Computed values

compound; space group; system; experiment; theory; remark; ΔE_f [eV atom⁻¹]
normal spinel magnesium orthostannate; -; -; -; RPBE; doubtful: it includes the strain energy of another functional's geometry; -2.07
CoNiSi4; I41/amd; -; -; MACE-MPA-0 (machine-learned potential); -; -0.45
InGaNAs; P3m1, trigonal; -; -; DFT (PBEsol); doubtful: it includes the strain energy of another functional's geometry; 0.10
AlGaP2O8; C2; -; -; DFT (PBE); doubtful: it includes the strain energy of another functional's geometry; -2.32
Al2CS; R3m, rhombohedral; -; -; DFT (LDA); doubtful: it includes the strain energy of another functional's geometry; -0.51
SnSiO4; P2_1/c, monoclinic; -; -; DFT (PBEsol); -; -2.21
Pd-Sn compound PdSn4; Ccce, orthorhombic; -; formation enthalpy = -135 kJ/mol; SCAN; doubtful: it includes the strain energy of another functional's geometry; -0.20
Li2GeSeS2; Cc, monoclinic; -; -; DFT (r2SCAN); doubtful: it includes the strain energy of another functional's geometry; -0.99
hafnium molybdenum tungsten nitride (Hf3MoW2N6); P-62m, hexagonal; -; -; DFT (PBEsol); -; -1.02
titanium monosulfide (TiS); P-6m2, hexagonal; -; TiS (P63/mmc): formation enthalpy = -65 kcal/mol (298 K); SevenNet-l3i5 (machine-learned potential); -; -1.50
tantalum titanium selenide (TaTi2Se6); C2/m, monoclinic; two-dimensional crystal, layer number N = 1; -; PET-MAD-S 1.6 (machine-learned potential); doubtful: it includes the strain energy of another functional's geometry; -1.16
Al4Sb3As; P-43m, cubic; -; -; r²SCAN+D3(BJ); -; -0.29
θ-alumina; C2/m, monoclinic; -; Al2O3 (δ): formation enthalpy = -1665 kJ/mol (298 K); DFT (PBEsol); doubtful: it includes the strain energy of another functional's geometry; -3.08
Fe2GaO4; Fd-3m; -; -; DFT (PBE); doubtful: it includes the strain energy of another functional's geometry; -1.41
Sb4Se3Te3; Cm, monoclinic; -; -; DFT (LDA); -; -0.15
Ti2BC; P2_1/m, monoclinic; -; -; DFT (r2SCAN); -; -0.88